Hf2Ta3VC6 (space group P3m1) was studied in DFT (PBEsol) (remark: without LO-TO splitting), where its top optical phonon equals 710 cm⁻¹.

HfSnPtSeS5 (space group P1) was studied in r2SCAN+rVV10 (remark: doubtful), where its hole mass (harmonic mean over directions) equals 1.163 m_e.

Within r2SCAN meta-GGA, IrPdCuGa (space group F-43m) (+1% biaxial strain in the (001) plane) is found to have a lowest optical phonon at the zone centre (negative if imaginary) of 140.7 cm⁻¹.

Within PET-OMAD-S (machine-learned potential), BaAs (space group P-6m2) is found to have a bulk modulus of 32 GPa.

Within PET-OMat-S+D3(BJ) (machine-learned potential), AlPSiS (space group P3m1) is found to have an energy of formation of -0.54 eV per atom.

Within PET-MAD-S 1.6 (machine-learned potential), LuScAs2O8 (space group I-4m2) (shear strain of +3% between the [001] and [100] directions) is found to have an energy relative to the unstrained cell of 2.650 meV/atom and a shear stress of 2.338 GPa.

ordered Cd0.6Hg0.4S (space group R3m) (under uniaxial strain of -1% in the [0001] direction) was studied in SevenNet-l3i5+D3(BJ) (machine-learned potential), where its lowest optical phonon at the zone centre (negative if imaginary) equals 18.72 cm⁻¹.

CaZrN2 (space group R-3m) (at 3 GPa) was studied in HSE06 hybrid DFT, where its calculated band gap equals 1.39 eV.

RbNiH (space group Cmcm) was studied in r2SCAN meta-GGA (remark: doubtful: the cells may be in different spin or electronic states, so their differences needn't come from the stated change), where its density of states within about 0.2 eV of the Fermi level equals 0.244 states/eV per atom.

InGa5PSb5 (space group Pmm2) was studied in r2SCAN50 (remark: doubtful), where its calculated smallest direct gap equals 2.534 eV.

ZrGaZn2 (space group I4/mmm) was studied in PET-OMAD-S (machine-learned potential), where its bulk modulus equals 93 GPa.

Sc2BiSbO8 (space group Immm) was studied in TASK, where its hole mass (harmonic mean over directions) equals 1.689 m_e.

Within r2SCAN meta-GGA, NiAg7 (space group Fm-3m) is found to have an energy of formation of 0.12 eV per atom.

LaY2NC2 (space group P-3m1) (+1% isotropic strain within the (0001) plane) was studied in HSE06 hybrid DFT, where its volume equals 17.2 Å³ per atom.

Within r2SCAN meta-GGA, Zn2PbO4 (space group Fd-3m) is found to have a density of 7.844 g/cm³, a mean distance to the nearest neighbour of 2.090 Å, a lattice constant a of 8.797 Å and a mean distance from the Zn site to its 6 nearest neighbours of 2.099 Å.

Mo2IrRh (space group P4/mmm) (biaxially strained by +2.4% in the (001) plane, cell otherwise fixed) was studied in HSE06 hybrid DFT (remark: doubtful: differences from other cells or methods may come from unequal k-meshes, smearings or other settings; without LO-TO splitting), where its top optical phonon equals 186 cm⁻¹.

Within GFN1-xTB (tight binding), CV2 (space group P-3m1) (under uniaxial strain of +1% in the [0001] direction) is found to have an energy relative to the unstrained cell of 0.969 meV/atom and a uniaxial stress, positive in tension of 1.833 GPa.

LuCuGe (space group P63mc) was studied in PET-MAD-S 1.6 (machine-learned potential), where its volume equals 17.6 Å³ per atom.

Within DFT (PBEsol), ordered In0.8Ga0.2As0.8Sb0.2 (space group R3m) is found to have a calculated band gap of 0.00 eV.

Within rVV10, As3PO4F4 (space group P1) is found to have a volume of 16.3 Å³ per atom.

In the lab, unstrained SnS2 (4-layer polytype, P63mc) shows a band gap of 2.22 eV (optical absorption). Within evGW0@r2SCAN, 4H-SnS2 (space group P63mc) (+5.4% shear strain between [0001] and [1-100]) is found to have a calculated band gap of 2.60 eV.

B2CSe (space group I-42d) was studied in mTASK, where its calculated smallest direct gap equals 1.522 eV.

Measurements on Bi4O7 (P-1) find a = 6.725, b = 6.995, c = 7.796 Å (295 K, synchrotron and neutron powder diffraction, on the paper's own axes). Within r2SCAN meta-GGA, Bi4O7 (space group P-1) (-1.5% biaxial strain in the (100) plane) is found to have a lattice constant a of 6.816 Å, a lattice constant b of 6.901 Å, a lattice constant c of 7.700 Å, a density of 9.341 g/cm³, a mean distance to the nearest neighbour of 2.132 Å and a shortest distance from Bi to its first shell of neighbours of 2.066 Å.

ordered InP0.5As0.5 (space group P3m1) (+1.2% isotropic strain within the (0001) plane) was studied in r2SCAN+D3(BJ), where its calculated band gap equals 0.46 eV.